First-principles data

| crystal | symmetry | observed | functional | remark | result |
|---|---|---|---|---|---|
| Ba2In6Sn | P-3m1 | - | r2SCAN meta-GGA | - | small-sphere absorption in water over the 400–700 nm range 14 μm²/μm³; small-sphere absorption in water over the 700–1350 nm range 3.7 μm²/μm³ |
| Tl2Mo7O22 | C2/c | - | r2SCAN meta-GGA | - | electron m* (∥ b) 3.4 m_0; electron effective mass at 3° from [101] 5.0 m_0; electron effective mass at 3° from [10−1] 38 m_0 |
| SrCoF6 | C2/m | - | r2SCAN+U | - | density 4.45 g/cc |
| CsGeF5 | Imma | - | r2SCAN meta-GGA | - | energy above the ground-state hull 28 meV/atom; cohesion energy 4.14 eV per atom; density 3.91 g/cc |
| Hf2BBi | P63/mmc | - | r2SCAN meta-GGA | - | shear modulus G 61.1 GPa; Young's modulus E 156 GPa; lateral contraction ratio ν 0.28; density 12.5 g/cc; bulk modulus B 118 GPa; universal anisotropy 0.08 |
| Pd2VSe3 | P21/m | - | r2SCAN+rVV10 | - | volume per atom 19.6 Å3/atom |
| MgNi9Ge2 | P4/mmm | - | r2SCAN meta-GGA | - | small-sphere absorption in water over the 400–700 nm range 16 μm²/μm³; small-sphere absorption in water over the 700–1350 nm range 2.9 μm²/μm³ |
| FeSi | P21/c | FeSi (bcc-type cubic): bulk modulus = 225 GPa (300 K) | r2SCAN meta-GGA | - | logarithmic volume derivative of the magnetic moment 2.24; bulk modulus B 186 GPa |
| TlOsH2Br8 | C2/m | - | r2SCAN+rVV10 | - | net magnetic moment μ 0.00 μ_B/atom |
| Ni2PdCu9 | P4/mmm | - | r2SCAN meta-GGA | - | ρλ product along the least favorable axis 9.02 ×10⁻¹⁶ Ω m² |
| LiCaNpO5 | C2/c | - | r2SCAN shifted to the HSE06 gap | - | photon energy at which the direct absorption coefficient reaches 1 μm⁻¹ 3.30 eV; calculated E_onset − E_g 0.34 eV; photon energy at which the direct absorption coefficient reaches 10 μm⁻¹ 4.06 eV; linear absorption coefficient (direct transitions, 589 nm) 0.00 per μm; maximum theoretical PV efficiency for a 0.5-micrometer-thick absorber (direct absorption only) 2.1 % |
| Ta5Ni4As4 | I4/m | - | r2SCAN meta-GGA | metallic, and in good metals electrons carry most of the heat | B/G 2.37; speed of sound (longitudinal) 5.08 km s⁻¹; shear-wave speed c_s 2.64 km s⁻¹; average speed of sound 2.96 km s⁻¹; Debye temperature T_D 362 K; minimum phonon thermal conductivity 0.98 W/m-K |
| GdPdAl | P-62m | - | r2SCAN meta-GGA | - | average partial charge on gadolinium by Bader partitioning 1.48 e; average partial charge on palladium by Bader partitioning -2.19 e; average partial charge on aluminum by Bader partitioning 0.71 e |
| Pd5CuAu6 | Immm | - | r2SCAN meta-GGA | - | interband ε_2 at 0.5 eV 37; interband ε_2 at 0.75 eV 28; interband ε_2 at 1 eV 26; interband ε_2 at 1.25 eV 24; interband ε_2 at 1.5 eV 21; interband ε_2 at 2 eV 15 |
| Sr3Ga3TaSi2O14 | P321 | volume = 13.15 Å³/atom (diffraction) | r2SCAN meta-GGA | - | volume per atom 13.2 Å3/atom |
| VCrC | Fdd2 | - | r2SCAN meta-GGA | - | zz component of the V electric-field-gradient tensor in its principal axis system -4.48 ×10²¹ V/m²; EFG asymmetry parameter η at the V site 0.53; magnitude of e²qQ/h at the V site 5.64 MHz; highest NQR transition frequency for V 1.17 MHz; zz component of the Cr electric-field-gradient tensor in its principal axis system -3.54 ×10²¹ V/m²; EFG asymmetry parameter η at the Cr site 0.94 |